Calculated properties

Formula & Space group & Case & measured & Theory & Remark & Result \\
\hline
monoclinic Al2GaInN3P & Cm & - & - & r²SCAN & - & unit-cell edge length a 6.727 Å; unit-cell parameter b 6.897 Å; unit-cell edge length c 4.809 Å; density ρ 4.637 g/cm3; mean nearest-neighbour (NN) spacing 2.012 Å \\
N & P-1 & - & - & rev-vdW-DF2 & doubtful & unit-cell edge length a 4.000 Å; unit-cell parameter b 4.003 Å \\
Cd3HgS3Se & P4/mmm & - & - & r²SCAN & - & unit-cell edge length a 5.560 Å; unit-cell edge length c 5.508 Å; density ρ 6.953 g/cm3; mean nearest-neighbour (NN) spacing 2.754 Å \\
monoclinic Ga3Te4 & C2/m & - & - & GGA-PBEsol & - & unit-cell edge length a 13.48 Å; unit-cell parameter b 4.226 Å; unit-cell edge length c 7.055 Å; density ρ 6.195 g/cm3; mean nearest-neighbour (NN) spacing 2.687 Å; conventional-cell β 106.3 degrees \\
RhSnTe & P21/c & - & - & HSE & - & unit-cell edge length a 6.680 Å; unit-cell parameter b 6.602 Å; unit-cell edge length c 6.769 Å; density ρ 8.747 g/cm3; mean nearest-neighbour (NN) spacing 2.617 Å; conventional-cell β 117.3 degrees \\
tetragonal S4Zr5 & I4/m & - & - & r²SCAN & - & unit-cell edge length a 10.20 Å; unit-cell edge length c 3.557 Å; density ρ 5.243 g/cm3; mean nearest-neighbour (NN) spacing 2.652 Å; shortest center-to-vertex distance in the S coordination polyhedron 2.644 Å; longest center-to-vertex distance in the S coordination polyhedron 2.716 Å \\
monoclinic C28H22O2S4 & P21/c & at p = 2 GPa & C28H22O2S4 (P21/c): a = 10.771, b = 5.514, c = 20.877 Å (single crystal, 293 K, single-crystal X-ray diffraction, on the paper's own axes) & r²SCAN+D3(BJ) & - & unit-cell edge length a 10.22 Å; density ρ 1.633 g/cm3; mean nearest-neighbour (NN) spacing 1.190 Å; shortest center-to-vertex distance in the C coordination polyhedron 1.077 Å; longest center-to-vertex distance in the C coordination polyhedron 1.436 Å; volume change -10.64 % \\
orthorhombic LaN2OTa & Fmmm & ε_biax = +1.5% in the (001) plane & - & HSE & - & unit-cell edge length a 8.005 Å; unit-cell parameter b 8.122 Å; unit-cell edge length c 8.175 Å; density ρ 9.094 g/cm3; mean nearest-neighbour (NN) spacing 2.151 Å; shortest center-to-vertex distance in the Ta coordination polyhedron 2.044 Å \\
trilayer nickelate La4Ni3O8 & - & at p = 2 GPa & La4Ni3O8 (I4/mmm) at ambient pressure: a = 3.963, c = 26.037 Å (15 K, neutron powder diffraction) & r²SCAN & - & unit-cell edge length a 3.920 Å; unit-cell edge length c 26.09 Å; density ρ 7.124 g/cm3; mean nearest-neighbour (NN) spacing 2.136 Å; shortest center-to-vertex distance in the Ni coordination polyhedron 1.960 Å; longest center-to-vertex distance in the Ni coordination polyhedron 1.960 Å \\
monoclinic Ag2SSe5Ta2 & Cm & -1% strain applied along the [010] axis & - & r²SCAN & - & unit-cell edge length a 14.77 Å; unit-cell parameter b 3.481 Å; unit-cell edge length c 8.120 Å; density ρ 7.992 g/cm3; mean nearest-neighbour (NN) spacing 2.581 Å; shortest center-to-vertex distance in the S coordination polyhedron 2.535 Å \\
orthorhombic AgAuIn4Yb2 & Amm2 & +1.5% strain applied along the [010] axis & - & r²SCAN & - & unit-cell edge length a 7.447 Å; unit-cell parameter b 4.670 Å; unit-cell edge length c 10.79 Å; density ρ 9.825 g/cm3; mean nearest-neighbour (NN) spacing 2.896 Å; shortest center-to-vertex distance in the Ag coordination polyhedron 2.827 Å \\
α-BW & I41/amd & - & a = 3.1, c = 17 Å (tetragonal), density 16 g/cm³ (α, tetragonal, theoretical density) & r²SCAN & - & unit-cell edge length a 3.132 Å; unit-cell edge length c 16.91 Å; density ρ 15.59 g/cm3; mean nearest-neighbour (NN) spacing 2.104 Å \\
C3GaTi4 MAX phase & - & ε_biax = -1% in the (0001) plane & unstrained C3GaTi4 (MAX phase, P63/mmc): a = 3.06 Å & r²SCAN & - & unit-cell edge length a 3.053 Å; unit-cell edge length c 23.31 Å; density ρ 5.248 g/cm3; mean nearest-neighbour (NN) spacing 2.185 Å; shortest center-to-vertex distance in the Ga coordination polyhedron 2.818 Å; longest center-to-vertex distance in the Ga coordination polyhedron 3.053 Å \\
monoclinic GeMn2Si & P21 & ε_biax = -0.8% in the (001) plane & - & GGA-PBEsol & - & unit-cell edge length a 4.519 Å; unit-cell parameter b 4.518 Å; unit-cell edge length c 4.581 Å; density ρ 7.479 g/cm3; mean nearest-neighbour (NN) spacing 2.298 Å; shortest center-to-vertex distance in the Ge coordination polyhedron 2.323 Å \\
orthorhombic B6Nb5 & Cmmm & ε_biax = -2.4% in the (100) plane & - & r²SCAN & - & unit-cell edge length a 3.195 Å; unit-cell parameter b 22.25 Å; unit-cell edge length c 3.224 Å; density ρ 7.672 g/cm3; mean nearest-neighbour (NN) spacing 2.081 Å; shortest center-to-vertex distance in the B coordination polyhedron 1.762 Å \\
TiVRh & P2/c & +3% biaxial strain in the (001) plane & - & r²SCAN & - & unit-cell edge length a 6.233 Å; unit-cell parameter b 6.384 Å; unit-cell edge length c 9.461 Å; density ρ 7.546 g/cm3; mean nearest-neighbour (NN) spacing 2.557 Å; shortest center-to-vertex distance in the V coordination polyhedron 2.527 Å \\
rhombohedral COS & R3m & at p = 4.5 GPa & COS (F0_2, R3m) at ambient pressure: a = 6.21, c = 5.87 Å (below 135 K) & HSE06+D3 & - & unit-cell edge length a 5.540 Å; unit-cell edge length c 5.538 Å; density ρ 2.033 g/cm3; mean nearest-neighbour (NN) spacing 1.287 Å; shortest center-to-vertex distance in the O coordination polyhedron 1.161 Å; longest center-to-vertex distance in the O coordination polyhedron 1.161 Å \\
YSc4N5 & R-3m & +1% uniaxial strain along [1-100] & - & r²SCAN & - & unit-cell edge length a 3.268 Å; unit-cell edge length c 39.69 Å; density ρ 4.624 g/cm3; mean nearest-neighbour (NN) spacing 2.285 Å; shortest center-to-vertex distance in the Sc coordination polyhedron 2.275 Å; longest center-to-vertex distance in the Sc coordination polyhedron 2.296 Å \\
rhombohedral C3Ga2Hf5 & R-3m & ε_biax = +1.6% in the (10-10) plane & - & r²SCAN & - & unit-cell edge length a 3.278 Å; unit-cell edge length c 50.43 Å; density ρ 11.21 g/cm3; mean nearest-neighbour (NN) spacing 2.395 Å; shortest center-to-vertex distance in the Hf coordination polyhedron 2.220 Å; longest center-to-vertex distance in the Hf coordination polyhedron 2.370 Å \\
hexagonal O19Ta7Y & P-6c2 & ε_biax = +0.5% in the (0001) plane & - & r²SCAN & - & unit-cell edge length a 6.242 Å; unit-cell edge length c 19.85 Å; density ρ 8.227 g/cm3; mean nearest-neighbour (NN) spacing 1.984 Å; shortest center-to-vertex distance in the Y coordination polyhedron 2.395 Å; longest center-to-vertex distance in the Y coordination polyhedron 2.614 Å \\
monoclinic C8H10N2 & P21/c & at p = 4 GPa & - & r²SCAN+D3(BJ) & - & unit-cell edge length a 6.129 Å; unit-cell parameter b 6.295 Å; unit-cell edge length c 8.235 Å; density ρ 1.540 g/cm3; mean nearest-neighbour (NN) spacing 1.102 Å; shortest center-to-vertex distance in the C coordination polyhedron 1.087 Å \\
orthorhombic Ag2F5OSb & Imm2 & - & - & HSE & doubtful: two programs disagree under PBEsol & unit-cell edge length a 6.703 Å; unit-cell edge length c 6.834 Å \\
orthorhombic Ta11W & Cmmm & ε_biax = +4.5% in the (001) plane & - & r²SCAN & - & unit-cell edge length a 4.869 Å; unit-cell parameter b 14.61 Å; unit-cell edge length c 6.223 Å; density ρ 16.31 g/cm3; mean nearest-neighbour (NN) spacing 2.868 Å; shortest center-to-vertex distance in the W coordination polyhedron 2.849 Å \\
MnGeCl4 & C2/m & - & - & r²SCAN+rVV10 & - & unit-cell edge length a 11.79 Å; unit-cell parameter b 3.751 Å; unit-cell edge length c 6.616 Å; density ρ 3.114 g/cm3; mean nearest-neighbour (NN) spacing 2.559 Å; conventional-cell β 100.9 degrees \\